DFT results

crystal	space group	system	method	remark	volume [Å³/atom]	experiment
3R-TaS2	R3m	-1% axial strain in the [0001] direction	HSE06+D3(BJ)	-	18	unstrained TaS2 (Fmm2): volume 35.06 Å³/atom (diffraction)
Rh2IrP3I5Cl	Cm	-	MACE-MPA-0+D3(BJ) (machine-learned potential)	-	25	-
Nb2MoRu	Fm-3m	-	AM05	-	16	-
chromium oxide Cr2O	P-3m1	-	DFT (PBEsol)	not the ground state; doubtful	9	-
AgInSe2	R-3m	+1.5% biaxial strain in the (11-20) plane	MACE-MPA-0 (machine-learned potential)	-	23	unstrained AgInSe2 (I-42d): volume 27.27 Å³/atom (diffraction)
ScCo2CSi	Fmm2	-	HSE06 hybrid DFT	-	11	-
copper aluminum chloride CuAlCl4	C2	-	PET-OMat-S (machine-learned potential)	-	27	CuAlCl4 (Pna21): volume 25.06 Å³/atom (293 K, diffraction)
Rb2ZrCl6	R-3	-	rVV10	-	28	Rb2ZrCl6 (Fm-3m): volume 29.29 Å³/atom (diffraction)
Pd	-	-	mBEEF	-	15	volume 14.71 Å³/atom (diffraction)
copper nickel tin antimonide Cu4Ni2Sn3Sb3	R32	+3% biaxial strain parallel to (11-20)	HISS	-	19	-
FeCo2Ga intermetallic	Fm-3m	+0.8% biaxial strain parallel to (001)	DFT (PBEsol)	-	11	unstrained FeCo2Ga (Fm-3m): volume 11.80 Å³/atom (diffraction)
indium aluminum gallium arsenide InAlGa2As4	I-4	-	r2SCAN+D4+SOC	-	24	-